Calculated properties

We ran DFT-PBEsol on the Fe2Mn5(110) surface [C2/c] (7.9 Å thin film) (remark: doubtful) and found that its avg. NN distance r_NN is 2.343 Å, its slab thickness d between the centres of the outermost atoms is 7.574 Å and its shortest interatomic contact is 2.269 Å. We ran B1WC on a neutral Pb vacancy defect in double perovskite CoPb2TeO6 [C2/m] (30-atom host supercell) and found that its computed HOMO-LUMO gap is 0.823 eV, its total spin magnetic moment of the cell is 11 μB and its highest spin moment of any atom is 2.989 μB. We ran DFT-r2SCAN on a neutral Hf vacancy defect (site 2 of 2) in ZrHf3O8 [C2/m] (36-atom simulation cell, with respect to the elemental phases) and found that its defect formation energy is 18.48 eV. When the monoclinic SnCsCl3(001) surface (7.7 Å thin film) is calculated with DFT-HSE06, the computed band gap E_g is 3.70 eV. Experiment gives SnCsCl3 (P21/c) an optical gap of 3.33 eV (at room temperature, by UV-visible absorption spectroscopy, on a powder). We ran DFT-PBEsol on ScLuLa2O6 [P3m1] and found that its V/N is 13.9 Å³/atom. We ran DFT-r2SCAN on Ca2SrBaSb2O [Imm2] and found that its hole effective mass m_h* harmonically averaged over directions is 0.285 m0, its G_H is 24.94 GPa, its modulus of elasticity (Hill average) is 61.41 GPa, its E_mix (ref. BaSr3Sb2O and BaCa3Sb2O, both I4mm) is 34.94 meV atom⁻¹, its Poisson's ratio (Voigt–Reuss–Hill average) is 0.231 and its polycrystalline P-wave velocity is 3.995 km/s. We ran TASK on the In2Cu2Sb(100) surface [C2/m] (17.2 Å thin film) and found that its work function Φ is 3.95 eV. We ran SOGGA on a Cu substitutional on B in c-BP (doped with 6.25% copper) (remark: doubtful) and found that its total spin magnetic moment of the cell is 0.402 μB and its highest spin moment of any atom is 0.068 μB. When a Hf substitutional on Ta in Ta2Si [I4/mcm] (1/16 substitution) is calculated with DFT-r2SCAN, the mean density of states in a window of roughly ±0.4 eV centred on E_F is 0.535 states/eV per atom. We ran WC on V4KCs3N8 [P-4m2] and found that its V/N is 17.7 Å³/atom. When a neutral Pt-on-Pd antisite defect in Ni4Pd2PtFe [Pmmm] (32-atom host supercell) is calculated with DFT-r2SCAN, the mean density of states in a window of roughly ±0.4 eV centred on E_F is 0.910 states/eV per atom, the spin polarization near E_F is -61.24 %, the total spin magnetic moment of the cell is 29.23 μB and the highest spin moment of any atom is 3.250 μB. We ran DFT-r2SCAN on Ni2MoHg [P4/mmm] and found that its mean density of states in a window of roughly ±0.4 eV centred on E_F is 0.734 states/eV per atom, its G_H is 63.30 GPa, its modulus of elasticity (Hill average) is 169.7 GPa, its second-order elastic constant C11 is 297.2 GPa, its second-order elastic constant C12 is 123.0 GPa and its second-order elastic constant C13 is 140.2 GPa. We ran PET-OMat-S (machine-learned potential) on TiZr4C4N [Imm2] and found that its transverse elastic wave velocity in the polycrystal is 4.962 km/s and its Debye temperature from elastic constants is 706.5 K. When a neutral Zn-on-Ni antisite defect in Zn8Ni4Y [C2/m] (26-atom host supercell) is calculated with r2SCAN+rVV10, the mean density of states in a window of roughly ±0.4 eV centred on E_F is 0.460 states/eV per atom. We ran AM05 on In4Pd4AgZnAu2 [Cm] and found that its mean density of states in a window of roughly ±0.4 eV centred on E_F is 0.310 states/eV per atom. When a neutral B vacancy defect in Cr3B2 [P4/mbm] (30-site supercell, μ_B at the B-rich limit) is calculated with DFT-PBEsol, the defect formation energy is 1.95 eV. When the (11-20) surface of pilsenite (Bi4Te3) [R-3m] (4.5 Å film) is calculated with DFT-PBEsol, the avg. NN distance r_NN is 2.947 Å, the slab thickness d between the centres of the outermost atoms is 2.804 Å and the shortest interatomic contact is 2.916 Å. We ran DFT-r2SCAN on IrAl2 [P31m] and found that its lattice parameter a is 7.106 Å and its unit-cell parameter c is 2.970 Å. When the CuHf3(110) surface [P4/mmm] (11.0 Å thin film) is calculated with DFT-HSE06 (remark: doubtful: it includes the strain energy of another functional's geometry), the E_surf is 1.87 J/m2. When a W substitutional on Ag in AgTi2 [I4/mmm] (1/9 substitution) is calculated with DFT-PBEsol, the mean density of states in a window of roughly ±0.4 eV centred on E_F is 0.726 states/eV per atom. When a neutral Hf vacancy (12-fold site) in Hf3Ni4Si4 [Immm] (33-atom cell, from the pure elements) is calculated with DFT-PBEsol, the defect formation energy is 4.28 eV. When the (101) surface of Sc5Ru4In [P4/mmm] (9.4 Å film) is calculated with DFT-PBEsol, the E_surf is 2.17 J/m2. When a Pb substitutional on Tl in TlAgNa2F6 [R3] (1/4 substitution) is calculated with DFT-r2SCAN (remark: doubtful), the substitution energy E_sub is -0.76 eV. We ran DFT-PBEsol on a neutral Rh vacancy defect (site 3 of 3) in Rh3Ir2 [P-1] (30-atom host supercell) (remark: doubtful: it relaxed to a cell whose proportions differ from the given one's by over 8%) and found that its mean density of states in a window of roughly ±0.4 eV centred on E_F is 1.146 states/eV per atom. When Na substituting for Cd in CdAs2 [I4122] (1 in 8) is calculated with DFT-r2SCAN, the computed widest band gap in the vicinity of the Fermi level is 0.777 eV and the computed HOMO-LUMO gap is 0.000 eV. When undoped CdAs2 (I4122) is measured, the band gap is 1.0 eV (approximate value, crystalline). When the L12 Ir3Ti(111) surface [Pm-3m] (11.1 Å thin film) is calculated with DFT-PBEsol, the E_surf is 2.88 J/m2. When a neutral In vacancy defect (next to 3 As and 1 P) in Ga3In5P3As5 [Pmm2] (32-atom simulation cell, with respect to the elemental phases) is calculated with DFT-r2SCAN, the defect formation energy is 3.89 eV. When the W3Ta2(11-20) surface [R-3m] (9.0 Å thin film) is calculated with r2SCAN+SOC (remark: doubtful: it includes the strain energy of another functional's geometry), the E_surf is 3.22 J/m2. When Ga4PtY [Cmcm] is calculated with GAM (remark: doubtful: it includes the strain energy of another functional's geometry), the ΔE_f is -0.59 eV/atom. When a Sn substitutional on Al (site 1 of 2) in Al2NbTi [I-4m2] (1/18 substitution) is calculated with DFT-r2SCAN, the mean density of states in a window of roughly ±0.4 eV centred on E_F is 0.620 states/eV per atom. We ran DFT-HSE06 on the Pd3K2Te4(001) surface [Fmmm] (20.2 Å thin film) and found that its avg. NN distance r_NN is 2.877 Å, its slab thickness d between the centres of the outermost atoms is 17.64 Å and its shortest interatomic contact is 2.612 Å. We ran DFT-PBEsol on the (0001) surface of MoPd2 [R-3m] (20.2 Å film) and found that its work function Φ is 4.34 eV.